Calculated properties

## trigonal Hg₂H (P-3m1, trigonal), in the Ag₂H lattice
PBEsol results
calculated energy gap: 0.00 eV

## tetragonal FeCo₇ (P4/mmm, tetragonal)
SevenNet-0 (machine-learned potential) results
volume per atom: 10.9 Å^3/atom

## ZnSiN2 (P3m1)
PBEsol results
remark: doubtful
static dielectric constant κ: 10.6

## fluorite-type cobalt disilicide (Fm-3m, cubic), under biaxial strain of +0.5% in the (001) plane
GFN1-xTB (tight binding) results
volume per atom: 13.7 Å^3/atom
observed: unstrained CoSi2 (Fm-3m): volume = 12.87 Å³/atom (diffraction)

## trigonal WMoS₂Te₂ (P3m1, trigonal)
HSE06@PBE results
calculated energy gap: 0.65 eV

## trigonal GeVCSn (P3m1, trigonal), in the GeSiCSn lattice
PBEsol results
average nearest-neighbour interatomic distance: 2.184 angstrom

## monoclinic Cd₄Zn₂Se₃Te₃ (Cm, monoclinic)
PBE results
unit-cell parameter a: 16.39 angstrom
cell length b: 4.413 angstrom
unit-cell edge length c: 10.59 angstrom
density: 5.407 g/cm3
average nearest-neighbour interatomic distance: 2.630 angstrom
β (conventional cell): 105.8 deg

## hexagonal SbTaC₂ (P6₃mc, hexagonal)
PBE+D3(BJ) results
volume per atom: 17.7 Å^3/atom

## rhombohedral Sn₂Ge₅C (R3m, rhombohedral)
PBEsol results
volume per atom: 22.4 Å^3/atom

## ZnAuAlO4 (R3m)
LDA results
calculated energy gap: 0.00 eV

## β′-ZnAg (Pm-3m, cubic)
PBEsol results
volume per atom: 15.1 Å^3/atom
observed: volume = 15.72 Å³/atom (diffraction)

## orthorhombic PdAu₂In₃ (Cmmm, orthorhombic), under biaxial strain of -3% in the (100) plane
r2SCAN results
maximum first-shell bond length around indium: 3.299 angstrom
strain perpendicular to the (100) plane: 3.061 %

## orthorhombic AuAg₁₂In₃ (Pmmm, orthorhombic), +1.6% strain along the [010] axis, no transverse cell relaxation
LDA results
N(E) within ~0.4 eV of E_F: 0.298 states/eV per atom

## B1 lanthanum monoarsenide
PET-OMAD-S (machine-learned potential) results
Voigt–Reuss–Hill shear modulus: 18.14 GPa
Hill Young's modulus E_H: 50.37 GPa
elastic stiffness c11: 156.9 GPa
elastic stiffness c12: 34.10 GPa
elastic stiffness c44: 5.39 GPa

## orthorhombic PbVCSn (Pmm2, orthorhombic)
r²SCAN+rVV10 results
N(E) within ~0.2 eV of E_F: 0.587 states/eV per atom

## monoclinic ScNbMo₂ (P2/m, monoclinic)
PET-MAD-S 1.6 (machine-learned potential) results
volume per atom: 17.4 Å^3/atom

## rhombohedral Cd₂SeTe (R3m, rhombohedral), under biaxial strain of -3% in the (0001) plane
HSEsol results
calculated minimum vertical band gap: 0.843 eV

## monoclinic LiV₂O₄ (P2/m, monoclinic)
vdW-DF results
magnetic moment per atom: 0.43 μB per atom

## orthorhombic InP (indium monophosphide) (Immm, orthorhombic)
PBE results
volume per atom: 21.3 Å^3/atom
observed: InP (F-43m): volume = 25.41 Å³/atom (diffraction)

## trigonal MgGeN₂ (magnesium germanium nitride) (P3m1, trigonal), +3% strain along the [0001] axis, no transverse cell relaxation
PBEsol results
remark: without LO-TO splitting
highest phonon wavenumber at q = 0 (without LO–TO splitting): 796 1/cm

## CsCl-type RuTi
PBEsol results
N(E) within ~0.2 eV of E_F: 0.263 states/eV per atom
Fermi velocity averaged over the Fermi surface: 6.907 10⁵ m/s
direction-averaged Drude plasma frequency: 4.981 eV
product of resistivity and electron mean free path, averaged over directions: 14.47 10⁻¹⁶ Ω m²

## tetragonal Fe (elemental iron) (I4/mmm, tetragonal), under biaxial strain of -1% in the (001) plane
PBE results
unit-cell parameter a: 2.395 angstrom
unit-cell edge length c: 3.710 angstrom
density: 8.720 g/cm3
average nearest-neighbour interatomic distance: 2.395 angstrom
smallest first-neighbour distance of iron: 2.395 angstrom
maximum first-shell bond length around iron: 2.511 angstrom
observed: unstrained Fe (α bcc, Im-3m): density = 7.9 g/cm³

## orthorhombic Sr₂ScNbO₆ (Pmm2, orthorhombic)
PBE results
remark: doubtful: it includes the strain energy of another functional's geometry
formation energy from the elements: -3.05 eV/atom

## α-aluminium orthophosphate, under biaxial strain of +1% in the (0001) plane
PBE results
ΔE vs. the undeformed cell: 0.391 meV/atom
mean in-plane stress σ_∥ (positive = tensile): 0.644 GPa

## AlCl₃ (aluminium trichloride), two-dimensional structure
PET-MAD-S 1.6+D3(BJ) (machine-learned potential) results
lowest optical-branch frequency at the BZ center (negative for an imaginary mode): 117.0 1/cm

## monoclinic GeSi₂O₆ (C2, monoclinic), under biaxial strain of -4.5% in the (001) plane, other dimensions fixed
PBE+D3 results
effective mass of electrons: 0.51 m₀

## trigonal Ga₃P₂As (P3m1, trigonal)
GW (G₀W₀@PBE) results
calculated energy gap: 1.79 eV

## Y4InN5 (R-3m)
r2SCAN results
effective mass of electrons: 0.35 m₀

## tetragonal Cd₂SSe (P4/mmm, tetragonal)
MS2 results
remark: doubtful: it includes the strain energy of another functional's geometry
formation energy from the elements: -0.49 eV/atom

## tetragonal Ba₂ZrTiO₆ (P4/mmm, tetragonal), under biaxial strain of -1% in the (001) plane
MACE-MPA-0+D3(BJ) (machine-learned potential) results
ΔE vs. the undeformed cell: 3.013 meV/atom
mean in-plane stress σ_∥ (positive = tensile): -3.538 GPa

## rhombohedral CdS (cadmium monosulfide) (R3m, rhombohedral)
PBE results
volume per atom: 26.1 Å^3/atom
observed: CdS (F-43m): volume = 24.81 Å³/atom (diffraction)

## cubic SrMg (Pm-3m, cubic)
PBEsol+D3(BJ) results
N(E) within ~0.2 eV of E_F: 0.836 states/eV per atom
Fermi velocity averaged over the Fermi surface: 4.715 10⁵ m/s